First-principles data

HfTa₂ [No. 227], lattice fixed to that of HfV₂; DFT (PBE) (remark: without LO-TO splitting); highest-frequency Γ mode without LO–TO splitting 328 cm⁻¹
CaZnBr₄, freestanding sheet; DFT (PBE); calculated bandgap energy 3.46 eV
Y2HfZrO7 [Cm]; hybrid DFT (HSE06); calculated bandgap energy 6.00 eV
ordered Cd₀.₅Hg₀.₅S₀.₂Se₀.₈ [No. 8]; DFT (PBE); cell volume per atom 29.6 Å^3/atom
ordered PbZr₀.₅Ti₀.₅O₃ [No. 123], lattice fixed to that of Ba₂ZrTiO₆; hybrid DFT (HSE06); calculated bandgap energy 3.35 eV
Ge3Si13 [Cm], -0.8% biaxial strain in the (001) plane; DFT (PBEsol); harmonic average of the effective mass of holes over crystal directions 0.193 mₑ
Ga₂AlN₃ [No. 44]; PET-OMat-S (machine-learned potential) (remark: without LO-TO splitting); highest-frequency Γ mode without LO–TO splitting 687 cm⁻¹
InGaAlP₃ [No. 44], under biaxial strain of +1% in the (001) plane; revPBE; electron effective mass m* 0.12 mₑ
DyAlO₃ [No. 167]; DFT (PBE); cell volume per atom 10.4 Å^3/atom
Pd6GeSi2 [P-6], at 3 GPa; DFT (PBEsol); near-Fermi-level density of states (DOS, window half-width ≈ 0.2 eV) 0.228 states/eV per atom
L12 LaPb₃, under biaxial strain of +1% in the (001) plane; DFT (PBEsol) (remark: doubtful); average Fermi velocity 5.205 10⁵ m/s
Ge7SiC8 [P3m1], -0.8% biaxial strain in the (0001) plane; DFT (LDA); near-Fermi-level density of states (DOS, window half-width ≈ 0.4 eV) 0.169 states/eV per atom
RbScHf₂O₆ [No. 38]; DFT (PBE) (remark: doubtful); electron effective mass m* 1.91 mₑ
InBN₂ [No. 160]; r2SCAN+SOC; calculated bandgap energy 1.16 eV
ordered MoS₁.₅Te₀.₅ [No. 44]; PET-OMat-S (machine-learned potential) (remark: doubtful: it includes the strain energy of another functional's geometry); enthalpy of formation -0.70 eV/atom
RbAu₅ [No. 191], +3.6% shear deformation between [1-100] and [11-20]; DFT (r2SCAN); near-Fermi-level density of states (DOS, window half-width ≈ 0.2 eV) 0.206 states/eV per atom; strain energy 2.185 meV/atom; shearing stress 0.879 GPa
fluorite-type CoSi₂; SevenNet-0 (machine-learned potential); cell volume per atom 12.9 Å^3/atom; vs measured: volume 12.87 Å³/atom (diffraction)
TaVRe [No. 74], lattice fixed to that of HfVRe; DFT (PBEsol); near-Fermi-level density of states (DOS, window half-width ≈ 0.2 eV) 0.931 states/eV per atom
L12 Fe₃Ga, [001] axis strained uniaxially by -1.5%; DFT (LDA); near-Fermi-level density of states (DOS, window half-width ≈ 0.2 eV) 0.652 states/eV per atom; average Fermi velocity 2.569 10⁵ m/s; spin polarisation in the vicinity of the Fermi level 1.99 %; max. atomic spin moment m_s 2.212 μB; vs measured: unstrained Fe3Ga (Fm-3m): ordered moment 1.5 μB (for Fe, 298 K, site A)
ScCd₂InO₅ [No. 194]; DFT (PBEsol); cell volume per atom 14.3 Å^3/atom
magnesite (MgCO3) [R-3c]; DFT (PBE); static ε_r 7.0; vs measured: static permittivity 8.1 (291 K, at 200 kHz)
PtTaRu2 [Fm-3m]; PET-OMAD-S (machine-learned potential) (remark: doubtful: the cell is unstable against strain in DFT); elastic stiffness constant C11 211.2 GPa; elastic stiffness constant C12 309.2 GPa; elastic stiffness constant C44 129.7 GPa
Ag2CuSn [P3m1]; DFT (r2SCAN); cell volume per atom 18.1 Å^3/atom
alpha-GaPO₄ [No. 152], under biaxial strain of -0.75% in the (0001) plane; DFT (PBE) (remark: doubtful: the differences between the cells may be largely numerical noise or rounding); electron effective mass m* 0.51 mₑ
ordered Mg₀.₅Zn₀.₅O [No. 166], [0001] axis strained uniaxially by -1.2%; DFT (PBE); cell volume per atom 9.8 Å^3/atom
Au5HBr4 [I4/mmm]; PET-OMAD-S+D3(BJ) (machine-learned potential); cell volume per atom 24.6 Å^3/atom
tetragonal Mn2Sb [P4/nmm]; WC (remark: not the ground state); near-Fermi-level density of states (DOS, window half-width ≈ 0.2 eV) 0.909 states/eV per atom; spin polarisation in the vicinity of the Fermi level -18.08 %; max. atomic spin moment m_s 3.682 μB; vs measured: ordered moment 3.9 μB (for Mn, site II, neutron diffraction)
InSe [No. 58]; DFT (PBE); Debye temperature (elastic) 168.4 K; vs measured: InSe (hexagonal): Debye temperature 190 K
NaLaAlTaO₆ [No. 216]; DFT (PBEsol) (remark: doubtful); harmonic average of the effective mass of holes over crystal directions 1.338 mₑ
B2 RuTi [Pm-3m]; DFT (r2SCAN); cell volume per atom 14.5 Å^3/atom; vs measured: volume 14.42 Å³/atom (diffraction)
ZrSiC2 [P63mc], -2% biaxial strain in the (0001) plane; GLLB-SC; harmonic average of the effective mass of holes over crystal directions 0.734 mₑ
Ca₅OS₄ [No. 139]; LAK (remark: doubtful: it includes the strain energy of another functional's geometry); enthalpy of formation -2.50 eV/atom